Task: estimate the PBEsol result for Ba<sub>2</sub>GeO<sub>4</sub> (Pnma) (under an applied pressure of 6 GPa).
Answer: computed band gap 4.51 eV

Q: What does MACE-MPA-0 (machine-learned potential) give for ZnPbPAs (P3m1) (remark: without LO-TO splitting)?
A: The ω<sub>max</sub>(Γ) is 291 cm^-1.

Task: estimate the optB86b-vdW result for CrZr<sub>4</sub>NbN<sub>6</sub> (P-3m1) (at the lattice parameters of CrTi<sub>4</sub>NbN<sub>6</sub>).
Answer: N(E) within ~0.4 eV of E<sub>F</sub> 0.306 states/eV per atom, electron spin polarization in an energy window around E<sub>F</sub> -0.46 % and maximum site-projected spin moment 1.757 μB

Q: What does PBE give for C14 HfAl<sub>2</sub> ((0001) plane strained biaxially by +1.6%)?
A: The V/N is 17.8 Å3/atom.

Task: estimate the HSE06@PBE result for ordered Mg<sub>0.25</sub>Cd<sub>0.5</sub>Zn<sub>0.25</sub>S (P3m1) (P3m1 ordering, 10% unlike pairs).
Answer: computed band gap 2.37 eV

Task: estimate the optB88-vdW result for TaMoSe<sub>2</sub>Te<sub>2</sub> (P3m1).
Answer: V/N 24.9 Å3/atom

Q: What does PBE give for hcp Ni (P6<sub>3</sub>/mmc) (spins antiparallel between neighbouring (11-20) planes)?
A: The V/N is 10.8 Å3/atom.
When Ni (Fm-3m) is measured, the volume is 10.94 Å³/atom (diffraction).

Q: What does EAM (force field) give for PtCu<sub>2</sub>Al<sub>2</sub> (R3m) (remark: doubtful: it relaxed to a cell whose proportions differ from the given one's by over 8%)?
A: The C<sub>44</sub> is 32.19 GPa, the Poisson's ratio (Voigt–Reuss–Hill average) is 0.355, the polycrystalline longitudinal sound velocity is 4.384 km s⁻¹, the v<sub>t</sub> (polycrystal) is 2.079 km s⁻¹ and the Debye temperature Θ<sub>D</sub> from the average sound velocity is 288.0 K.

Q: What does PBEsol give for Al<sub>2</sub>S<sub>3</sub> (Cc) (at the lattice parameters of Ga<sub>2</sub>S<sub>3</sub>)?
A: The directional harmonic mean hole mass ⟨1/m<sub>h</sub>*⟩⁻¹ is 1.414 m0.

Q: What does WC give for ordered In<sub>0.5</sub>Ga<sub>0.5</sub>AlO<sub>3</sub> (R3) (under an applied pressure of 6 GPa)?
A: The computed band gap is 3.23 eV.

Task: estimate the PBE result for ordered W<sub>0.5</sub>Mo<sub>0.5</sub>N (P-6m2).
Answer: N(E) within ~0.4 eV of E<sub>F</sub> 0.385 states/eV per atom and total energy with respect to the P3m1 configuration with 12% unlike-atom pairs 0.332 meV/atom

Q: What does LDA give for In<sub>2</sub>AlNSb<sub>2</sub> (I-4m2)?
A: The V/N is 24.8 Å3/atom.

Task: estimate the MACE-MPA-0 (machine-learned potential) result for ordered Hf<sub>0.5</sub>Zr<sub>0.5</sub>Mo<sub>2</sub> (F-43m) (under an applied pressure of 15 GPa).
Answer: lowest optical-branch frequency at the BZ center (negative for an imaginary mode) 124.4 cm^-1

Task: estimate the mBJ result for ordered Ba<sub>0.5</sub>Sr<sub>0.5</sub>PbO<sub>3</sub> (Pmma) (Pmma ordering, 67% unlike pairs) (remark: doubtful).
Answer: directional harmonic mean hole mass ⟨1/m<sub>h</sub>*⟩⁻¹ 0.767 m0

Task: estimate the PBEsol result for B<sub>3</sub>PAs<sub>2</sub> (Imm2) (ε<sub>biax</sub> = +2.4% in the (100) plane, all other strains zero).
Answer: lowest optical-branch frequency at the BZ center (negative for an imaginary mode) 179.3 cm^-1

Task: estimate the PBE result for CsRbMnCl<sub>4</sub> (I4mm) (spins antiparallel between neighbouring (101) planes).
Answer: magnetic moment 0.00 μB per atom

Q: What does LAK give for TaW<sub>3</sub>Si<sub>3</sub>Ge (Pmm2) (remark: doubtful: it includes the strain energy of another functional's geometry)?
A: The ΔE<sub>f</sub> is 0.25 eV atom⁻¹.

Task: estimate the PBEsol result for t-ZrO<sub>2</sub> (remark: doubtful: two programs disagree under PBEsol).
Answer: lowest optical-branch frequency at the BZ center (negative for an imaginary mode) 114.7 cm^-1

Task: estimate the PBE result for ordered Al<sub>0.25</sub>Ga<sub>0.75</sub>Sb (P-43m) ((110) plane strained biaxially by -3.6%).
Answer: V/N 28.7 Å3/atom

Task: estimate the r2SCAN result for Cd3ZnHgSeTe4 (C222).
Answer: m<sub>e</sub>* 0.07 m0

Q: What does PBE give for a sheet of TiSn2Se6 (+3% uniaxial strain along a shortest lattice vector, other dimensions held)?
A: The E<sub>vac</sub> − E<sub>VBM</sub> is 5.82 eV.

Q: What does revPBE+D3(BJ) give for a two-dimensional structure of ordered Mg<sub>0.5</sub>Cd<sub>0.5</sub>Cl<sub>2</sub> (isotropic in-plane strain of -0.75%)?
A: The E<sub>vac</sub> − E<sub>VBM</sub> is 7.82 eV.

Task: estimate the PBE+D3(BJ) result for ordered W<sub>0.5</sub>Mo<sub>0.5</sub>S<sub>2</sub> (P-6m2) ((0001) plane strained biaxially by -3%).
Answer: computed smallest valence-to-conduction band gap at the same k-point 1.907 eV
When unstrained W0.5Mo0.5S2 (alloy, P63/mmc) is measured, the smallest direct gap is 1.85 eV (photoluminescence).

Task: estimate the SevenNet-l3i5+D3(BJ) (machine-learned potential) result for ordered Cd<sub>0.25</sub>Hg<sub>0.25</sub>Zn<sub>0.5</sub>S (P3m1) ((10-10) plane strained biaxially by +2%).
Answer: strain energy 5.157 meV/atom and mean in-plane stress (negative in compression) 1.836 GPa

Q: What does LDA give for CsKClI (R3m)?
A: The V/N is 38.4 Å3/atom.

Q: What does PET-OMAD-S+D3(BJ) (machine-learned potential) give for Cs2TlBiBr6 (Fm-3m) (-1.6% biaxial strain in the (001) plane)?
A: The strain energy is 3.536 meV/atom and the mean in-plane stress (negative in compression) is -0.960 GPa.

Q: What does PBE give for ordered Sn<sub>1.5</sub>Ge<sub>1.5</sub>Pb<sub>2</sub> (Imm2)?
A: The N(E) within ~0.2 eV of E<sub>F</sub> is 0.205 states/eV per atom, the Hill-averaged shear modulus G<sub>H</sub> is 15.89 GPa, the Hill-averaged Young's modulus is 41.13 GPa, the Poisson's ratio (Voigt–Reuss–Hill average) is 0.294, the polycrystalline longitudinal sound velocity is 2.873 km s⁻¹ and the v<sub>t</sub> (polycrystal) is 1.552 km s⁻¹.

Task: estimate the PBE+D3(BJ) result for TiPtS<sub>2</sub>Se<sub>2</sub> (P3m1).
Answer: ΔE<sub>f</sub> -0.83 eV atom⁻¹

Task: estimate the HSE06@PBE result for KNbO<sub>3</sub> (Amm2).
Answer: computed band gap 3.81 eV

Q: What does PBEsol give for GaAlS3 (R-3)?
A: The ΔE<sub>f</sub> is -0.83 eV atom⁻¹.

Q: What does MACE-MPA-0 (machine-learned potential) give for LiInO<sub>2</sub> (P6<sub>3</sub>/mmc) (under an applied pressure of 4 GPa)?
A: The V/N is 13.5 Å3/atom.

Q: What does PBE give for MgSnZn<sub>2</sub>O<sub>4</sub> (P-42m) (under an applied pressure of 8 GPa) (remark: doubtful)?
A: The m<sub>e</sub>* is 0.41 m0.